Nd2Sn2O7 (Fd-3m): calculated and measured properties

### Bulk modulus
| source | value | notes |
|---|---|---|
| DFT-HSE06 | 182 GPa | calculated |
| DFT-r2SCAN | 181 GPa | calculated |
| experiment | 199 GPa | polycrystal, ultrasonic resonance |
| experiment | 199.2 GPa | powder, ultrasonic resonance |

### Highest zone-center phonon (calculated without LO-TO splitting)
| source | value | notes |
|---|---|---|
| r2SCANh | 725 cm⁻¹ | calculated |
| DFT-r2SCAN | 708 cm⁻¹ | calculated |
| experiment | 720 cm⁻¹ | Raman |

### Formation energy
| source | value | notes |
|---|---|---|
| DFT-r2SCAN | -2.786 eV/atom | calculated |
| r2SCAN0 | -2.822 eV/atom | calculated |
| r2SCANh | -2.8 eV/atom | calculated |
| experiment | -3061 kJ/mol, or -2.884 eV/atom | formation enthalpy, drop solution calorimetry with the oxides' enthalpies |